DFT results

Q: What does r2SCAN+rVV10 give for tetragonal ordered Ti₀.₂₅Zr₀.₇₅O₂ (space group #139)?
A: The volume is 10.5 Å^3/atom.

Q: What does r2SCAN+D3(BJ) give for Ga3AlAs3Sb (space group Pmm2)?
A: The me* is 0.15 m_0.

Task: estimate the DFT (LDA) result for a two-dimensional structure of Nb1 S2 Te2 Zr1 (+1.2% biaxial strain in its plane).
Answer: N(E) within ~0.2 eV of EF 0.615 states/eV per atom

When unstrained GaP0.5As0.5 (alloy, F-43m) is measured, the band gap is 2.05 eV.
Task: estimate the GW (G0W0 from PBE) result for trigonal ordered GaP₀.₅As₀.₅ (space group #156) (-3% biaxial strain in the (10-10) plane).
Answer: calculated band gap 1.24 eV

As measured, unstrained Ti (P63/mmc) has a volume of 17.66 Å³/atom (diffraction).
Q: What does SevenNet-0 (machine-learned potential) give for alpha-titanium (-0.8% biaxial strain in the (0001) plane)?
A: The volume is 17.4 Å^3/atom.

Q: What does PBE+D3(BJ) give for Al4SeS3 (space group P3m1) (on the lattice of Ga4SeS3)?
A: The directional harmonic mean hole mass ⟨1/mh*⟩⁻¹ is 0.512 m_0.

Q: What does TPSS give for monoclinic Hf1 O6 Sn1 Sr2 (space group #12) (remark: doubtful: it includes the strain energy of another functional's geometry)?
A: The enthalpy of formation is -2.92 eV atom⁻¹.

Task: estimate the PET-OMat-S (machine-learned potential) result for CsCl-type LiAg (+2% uniaxial strain along [110], other dimensions held).
Answer: E(ε) − E(0) 1.282 meV atom⁻¹ and uniaxial stress σ (positive in tension) 1.270 GPa

Q: What does DFT-PBE give for cubic C1 Ge7 (space group #215) (on the lattice of Si7C)?
A: The nearest-neighbor distance averaged over all atoms is 2.136 Å and the first-shell ⟨d⟩ at the Ge site is 2.257 Å.

In the lab, NiWO4 (P2/c) shows an ordered moment of 2.25 μB (for Ni, by neutron diffraction, on a single crystal).
Task: estimate the B3LYP result for wolframite nickel tungstate (spins ferromagnetic).
Answer: max. atomic spin moment ms 1.693 μ_B

Task: estimate the MACE-MPA-0 (machine-learned potential) result for orthorhombic Ag1 Mo1 (space group #65).
Answer: enthalpy of formation 0.50 eV atom⁻¹

Q: What does DFT-PBEsol give for orthorhombic Cs1 Cu2 I3 (space group #63)?
A: The wavenumber of the lowest-lying optical phonon at the Brillouin zone centre (negative if imaginary) is -37.26 cm-1, the orientationally averaged electronic relative permittivity εr,∞ is 4.660 and the mean long-wavelength refractive index is 2.159.

Task: estimate the DFT (r2SCAN) result for cubic ordered Y₂Mg₀.₅Zn₀.₅S₄ (space group #216) (+1.5% uniaxial strain along [111]).
Answer: lattice parameter along the a axis 11.08 Å, D_calc 3.431 g/cm^3, nearest-neighbor distance averaged over all atoms 2.529 Å, shortest Mg–X distance (X in the first shell) 2.478 Å, longest Mg bond length in the first coordination shell 2.493 Å and average Poisson strain -0.423 %

Q: What does PET-OMat-S (machine-learned potential) give for monoclinic Al1 Ga1 N3 Y1 (space group #8)?
A: The wavenumber of the lowest-lying optical phonon at the Brillouin zone centre (negative if imaginary) is 138.7 cm-1.

Task: estimate the revPBE result for klockmannite copper(II) selenide.
Answer: N(E) within ~0.4 eV of EF 0.413 states/eV per atom

Task: estimate the AM05 result for Y4Pd4AlBi (space group P4/m) (-1.5% uniaxial strain along [100]).
Answer: N(E) within ~0.2 eV of EF 0.574 states/eV per atom

Q: What does DFT-PBE give for Bi2TiCrO8 (space group C2) (on the lattice of Bi2TiMoO8) (remark: doubtful)?
A: The calculated band gap is 1.02 eV.

Task: estimate the DFT-PBEsol result for tetragonal O6 Rb1 Sc1 Ta2 (space group #121).
Answer: enthalpy of formation -2.63 eV atom⁻¹

Q: What does MACE-MPA-0 (machine-learned potential) give for tetragonal Ge2 O1 Te1 Zr2 (space group #99)?
A: The volume is 18.7 Å^3/atom.

Task: estimate the DFT-PBE result for tetragonal Nb1 O6 Ru1 Sr2 (space group #87) (-4.5% biaxial strain in the (001) plane).
Answer: volume 12.1 Å^3/atom

Task: estimate the DFT-PBE result for hexagonal Ca1 H9 Re1 (space group #194).
Answer: elastic stiffness coefficient c13 23.62 GPa, elastic stiffness coefficient c33 98.46 GPa and elastic stiffness coefficient c44 3.71 GPa

Q: What does DFT-PBE give for InGa2N3 (space group P63mc) (-1.5% biaxial strain in the (0001) plane, other dimensions held)?
A: The me* is 0.08 m_0.

Q: What does DFT-PBEsol give for a two-dimensional structure of CdF₂ (cadmium fluoride)?
A: The IP is 8.76 eV.

Q: What does DFT-PBEsol give for trigonal ordered ZnS₀.₅Se₀.₅ (space group #156)?
A: The lattice parameter along the a axis is 3.886 Å, the unit-cell edge length c is 19.08 Å, the D_calc is 4.826 g/cm^3, the nearest-neighbor distance averaged over all atoms is 2.358 Å, the shortest S–X distance (X in the first shell) is 2.317 Å and the longest S bond length in the first coordination shell is 2.358 Å.